Computed values

## MoSSe [P3̄m1]
GFN1-xTB (tight binding) results
remark: doubtful: it relaxed to a cell whose proportions differ from the given one's by over 8%
cell volume per atom: 19.1 Å³ per atom

## Ni₂Pd₃PtFe₂ [Amm2], +2.4% axial strain in the [010] direction
DFT-PBEsol results
a: 3.623 Å
lattice parameter b: 7.712 Å
lattice parameter c: 7.496 Å
calculated density: 11.79 g/cc
mean nearest-neighbor separation: 2.570 Å
smallest first-neighbour distance of palladium: 2.571 Å

## ZrPbSr₂O₆ [Fm3̄m]
MACE-MPA-0 (machine-learned potential) results
remark: without LO-TO splitting
highest phonon wavenumber at q = 0 (without LO–TO splitting): 764 cm⁻¹

## FeCoNi2 [R-3m], -0.5% biaxial strain in the (0001) plane
EAM (force field) results
E_strained − E_unstrained: 0.622 meV per atom
mean in-plane stress σ∥ (positive = tensile): -1.820 GPa

## LaOBiS2, sheet, +2% biaxial strain in its plane
HSE06@PBE results
E_vac − E_CBM: 4.32 eV

## Au10SnBi [C2], +0.8% uniaxial strain along [100]
DFT-PBE results
a: 10.26 Å
lattice parameter b: 5.195 Å
lattice parameter c: 9.192 Å
calculated density: 16.38 g/cc
mean nearest-neighbor separation: 2.914 Å
smallest first-neighbour distance of tin: 2.942 Å

## GeZnSSe [P6̄m2]
rev-vdW-DF2 results
calculated density: 3.838 g/cc
mean nearest-neighbor separation: 2.434 Å
a: 3.891 Å
lattice parameter c: 16.44 Å
⟨d⟩ from the Ge site to its 3 NNs: 2.541 Å

## ordered AlAs₀.₇₅Sb₀.₂₅ [Cm], (010) biaxial strain, ε = +1.5%
DFT-PBEsol results
a: 13.81 Å
lattice parameter b: 4.067 Å
lattice parameter c: 7.214 Å
calculated density: 3.784 g/cc
mean nearest-neighbor separation: 2.501 Å
smallest first-neighbour distance of arsenic: 2.466 Å

## RuSi [P-6m2]
DFT-PBEsol results
theoretical energy gap: 0.00 eV
lab value: RuSi (P213): band gap 0.26 eV (electrical transport)

## AgBr, sheet
hybrid DFT (HSE06) results
theoretical energy gap: 2.95 eV

## NiAs-type AlAs [P63/mmc]
DFT-PBEsol results
cell volume per atom: 18.0 Å³ per atom
lab value: AlAs (F-43m): volume 22.67 Å³/atom (diffraction)

## PbSrGeO₄ [P2₁2₁2₁], (010) biaxial strain, ε = +1.5%
DFT-PBE results
remark: doubtful
hole eff. mass (directional harmonic avg.): 2.005 mₑ

## SnHfS₂Te₂ [P3m1]
PBE+D3(BJ) results
cell volume per atom: 26.3 Å³ per atom

## VTi₂S₄Se₂, sheet
DFT-PBE results
DOS within ~0.2 eV of EF: 0.489 states/eV per atom
spin polarisation near the Fermi level: 66.34 %
largest local spin magnetic moment μ_spin: 1.012 μ_B

## ordered Cd₀.₂₅Zn₀.₇₅O [Cm], (100) biaxial strain, ε = +1%
DFT-PBEsol results
theoretical smallest direct gap: 0.264 eV
lab value: Cd0.25Zn0.75O (alloy, P63mc): band gap 2.46 eV (film, near-band-edge luminescence)

## w-BN [P6₃mc], +3% axial strain in the [0001] direction
DFT-PBE results
cell volume per atom: 6.1 Å³ per atom
lab value: unstrained BN (F-43m): volume 5.91 Å³/atom (diffraction)

## BC8 Sn
revPBE+D3(BJ) results
DOS within ~0.2 eV of EF: 0.257 states/eV per atom

## cubic TaBiBa₂O₆ [Fm3̄m]
DFT-PBE results
theoretical smallest direct gap: 2.732 eV
lab value: TaBiBa2O6 (R-3): band gap 3.2 eV (film, 40 nm, optical absorption)

## ReO3-type WO₃, +2% [001] uniaxial strain, lateral dimensions fixed
rev-vdW-DF2 results
E_strained − E_unstrained: 10.13 meV per atom
uniaxial stress σ (positive in tension): 11.38 GPa

## SnS₂ [I4̄2d]
PBEsol+D3(BJ) results
theoretical smallest direct gap: 1.377 eV
lab value: SnS2 (CdI2 type (C6), P-3m1): smallest direct gap 2.88 eV (direct transition, optical absorption)

## SiO₂ [I4₁/amd]
PBE0@PBE results
theoretical energy gap: 8.60 eV
lab value: SiO2 (quartz, P3121): band gap 9.0 eV (approximate)

## VO₂ [I4/m], under 10 GPa pressure
SevenNet-0 (machine-learned potential) results
cell volume per atom: 11.5 Å³ per atom
lab value: VO2 (P21/c) at ambient pressure: volume 9.79 Å³/atom (diffraction)

## pyrargyrite Ag₃SbS₃ [R3c], (0001) biaxial strain, ε = -1.2%
DFT-PBEsol results
remark: doubtful: the gap is so narrow that the bands may be crossed or inverted
theoretical energy gap: 0.12 eV
lab value: unstrained Ag3SbS3 (R3c): band gap 1.77 eV (single crystal, thermal gap from intrinsic conductivity, conductivity vs temperature)

## Al₃GaP₂As₂ [Pm], +0.8% axial strain in the [001] direction
DFT (LDA) results
theoretical smallest direct gap: 1.165 eV

## Mg₂Ca₂Li₂O₅ [P3̄m1], keeping the Li₂Sr₂Mg₂O₅ lattice
DFT-PBE results
remark: without LO-TO splitting
highest phonon wavenumber at q = 0 (without LO–TO splitting): 549 cm⁻¹

## half-Heusler TiCoSb [F-43m], +2.4% uniaxial strain along [110], other dimensions held
DFT (r2SCAN) results
E_strained − E_unstrained: 7.541 meV per atom
uniaxial stress σ (positive in tension): 5.883 GPa

## AlSc₅N₆ [P31m]
vdW-DF-cx results
average electron effective mass: 0.46 mₑ

## NbZrSi₂ [Pmc2₁]
DFT-PBEsol results
ΔHf: -0.82 eV per atom

## TaC [P63mc]
DFT-PBEsol results
cell volume per atom: 13.8 Å³ per atom
lab value: TaC (Fm-3m): volume 11.04 Å³/atom (diffraction)

## MnLi₂F₆ [P4₂/mnm]
CHGNet 0.3.0 (machine-learned potential) results
cell volume per atom: 10.7 Å³ per atom
lab value: MnLi2F6 (P-3m1): volume 10.44 Å³/atom (diffraction)

## TiPbO₂S [Pmm2], under 3 GPa pressure
DFT-PBEsol results
ΔV/V0: -4.919 %

## demicheleite-(Br) (BiSBr), (100) biaxial strain, ε = -3%
PBE+D3(BJ) results
lowest q = 0 optical phonon frequency ν_opt (minus sign if imaginary): 28.30 cm⁻¹
mean high-frequency relative permittivity: 9.063
zero-frequency electronic refractive index (directional average): 3.011